Within Boltzmann equation in PET-MAD, on a structure that the potential relaxed and DFT didn't, NaAlSiP2 [P3m1] (temperature: 300) is found to have an average lattice thermal conductivity at 300 K from the Boltzmann transport equation with a machine-learned potential of 7.39 W m-1 K-1, a κ_ph at 300 K along the most thermally conductive direction, from the BTE using a machine learning potential (MLP) of 10.09 W m-1 K-1, a MLIP-BTE phonon thermal conductivity at 300 K, minimised over all directions of 1.97 W m-1 K-1, a κ_L anisotropy (max/min) at 300 K from the phonon BTE with an ML potential of 5.12, an average lattice thermal conductivity without isotope scattering at 300 K from the Boltzmann transport equation with a machine-learned interatomic potential of 7.41 W m-1 K-1 and a mean relative phonon linewidth at 300 K (BTE, machine-learning potential) of 1.2 %.
Within r²SCAN+U, NaLi2FeF6 [R3] is found to have an energy barrier for polarization reversal of 20.2 meV atom⁻¹.
InZrS2 [R-3m] was studied in r2SCAN, where its ratio of the two largest principal plasma energies (smaller/larger) equals 1, its average interband ε_2 from 800 to 2500 nm equals 8.5, its average 700–1350 nm optical absorption per particle volume for a small spherical nanoparticle in water equals 16.3 μm² per μm³ and its average 400–700 nm optical absorption per particle volume for a small spherical nanoparticle in water equals 12.4 μm² per μm³.
tetragonal BaPdAl [P4/nmm, #129] (wavelength: 633, thickness: 10) was studied in PBEsol, where its minimum ħω_p over polarizations equals 1.93 eV, its reflectivity at 633 nm equals 68 %, its plasmonic quality factor −ε_1/ε_2 at 633 nm equals 0.74, its L* value equals 84, its a* (CIE 1976 L*a*b*) equals 1 and its CIELAB b* equals 9.
Within r²SCAN+rVV10, monoclinic Na2MgSnS4 [P2/m, #10] is found to have a formation energy from the elements of -1.21 eV/atom.
trigonal HfH [P-3m1, #164] was studied in r2SCAN, where its density ρ equals 12.14 g/cm³, its atomisation energy per atom equals 4.68 eV/atom and its total DOS at the Fermi energy equals 0.423 per eV per atom.
alpha-GeS was studied in DD-r²SCANH with spin-orbit coupling, where its lowest direct band-to-band transition energy minus band gap in DD-r2SCANH equals 0.00 eV.
rhombohedral AlRh(BO3)2 [R-3, #148] (temperature: 300, grain: 20) was studied in r2SCAN, where its maximum directional lattice thermal conductivity at 300 K from the Boltzmann transport equation with r2SCAN equals 47.46 W m-1 K-1, its isotopically pure average lattice thermal conductivity at 300 K (r2SCAN, BTE) equals 43.70 W m-1 K-1, its fractional four-phonon contribution to the inverse lifetime of heat-carrying phonons at 300 K from Boltzmann transport theory at the r2SCAN level equals 2 % and its Λ_50 at 300 K (phonon BTE, r2SCAN) equals 111.4 nm.
tetragonal Nb4CoP [P4/mcc, #124] was studied in r²SCAN+rVV10, where its signed spin polarisation of the current (majority +, minority −) equals 0.0 %, its rms electron velocity at the Fermi level equals 2.10 10⁵ m/s, its min. plasma freq. over all directions equals 2.28 eV, its ρλ product equals 20.2 10⁻¹⁶ Ω m², its resistivity–mean free path product along the most favorable axis equals 17.8 10⁻¹⁶ Ω m² and its resistivity times electron mean free path along the axis where the product is largest equals 21.7 10⁻¹⁶ Ω m².
γ-LiBO2 was studied in r2SCAN, where its strongest IR peak position (770–1250 cm⁻¹) equals 855 cm-1, its strongest IR line intensity at 770–1250 cm⁻¹ normalized to the sum over the entire spectrum equals 29 %, its integrated intensity of the strongest infrared band in the 770–1250 cm⁻¹ region equals 993 km/mol per formula unit and its volume-normalized sum of IR mode intensities from 770 to 1250 cm⁻¹ equals 84.02 km/mol per Å³.
hexagonal Sc2Ni3Si [P63/mmc, #194] was studied in r2SCAN, where its width of the photon-energy interval showing hyperbolic behaviour equals 0.00 eV, its CIE 1976 a,b chroma equals 2, its L* value equals 79, its a* (CIE 1976 L*a*b*) equals -2, its CIELAB b* equals 1 and its minimum ħω_p over polarizations equals 2.45 eV.
epsilon-TiH2 was studied in anisotropic Eliashberg theory in PBEsol, where its critical temperature within the anisotropic Migdal–Eliashberg formalism equals 0.0 K.
Within at 0 K, r²SCAN+rVV10, tetragonal LiInSnTe4 [I-4, #82] is found to have a largest clamped electro-optic coefficient of 9.31 pm/V, a maximum clamped electro-optic figure of merit n³r of 207.6 pm/V and a constant-strain n³r normalised by the permittivity along the field for the most favourable direction of 19.94 pm/V.
hexagonal VMoC2 [P63/mmc, #194] was studied in r2SCAN, where its average volume per atom equals 9.6 Å3/atom.
hexagonal LaBr3 was studied in r2SCAN, where its magnetic moment per atom equals 0.00 μ_B/atom.
Within r2SCAN, hexagonal SrPtP [P-6m2, #187] is found to have a signed spin polarisation of the current (majority +, minority −) of 0.0 %, a min. plasma freq. over all directions of 1.64 eV, a ħω_p (largest principal component) of 6.20 eV, a ρλ product of 15.1 10⁻¹⁶ Ω m², a resistivity–mean free path product along the most favorable axis of 10.8 10⁻¹⁶ Ω m² and a resistivity times electron mean free path along the axis where the product is largest of 70.5 10⁻¹⁶ Ω m².
Within r2SCAN, rhombohedral V2In7C [R-3m, #166] (remark: the magnetic order is undecided) is found to have a magnetic moment per atom of 0.00 μ_B/atom.
Within r2SCAN, Ba5Hf3Sb2O15 [Cm] (no spin) is found to have a calculated energy band gap of 2.78 eV.
Within r2SCAN, orthorhombic CuSe2 is found to have a signed spin polarisation of the current (majority +, minority −) of 0.0 %.
rhombohedral Rh3InPbS2 [R-3m, #166] was studied in r2SCAN, where its average volume per atom equals 18.4 Å3/atom.
Within HSE06, monoclinic AcTaO4 [P21/c, #14] is found to have a calculated energy band gap of 5.06 eV.
Within r2SCAN, tetragonal TlInTe2 is found to have a high-frequency dielectric constant of 10.59, a lowest zone-center optical phonon frequency of 15 cm-1 and a highest zone-centre phonon wavenumber with the longitudinal-optical (LO) correction of 186 cm-1.
Within HSE06, tetragonal CsLu(CO3)2 [P-4m2, #115] is found to have a magnetic moment per atom of 0.00 μ_B/atom.
Within PBEsol, trigonal IrTe2 is found to have an average volume per atom of 23.8 Å3/atom. Experiment gives IrTe2 (C2) a volume of 23.77 Å³/atom (100 K, diffraction).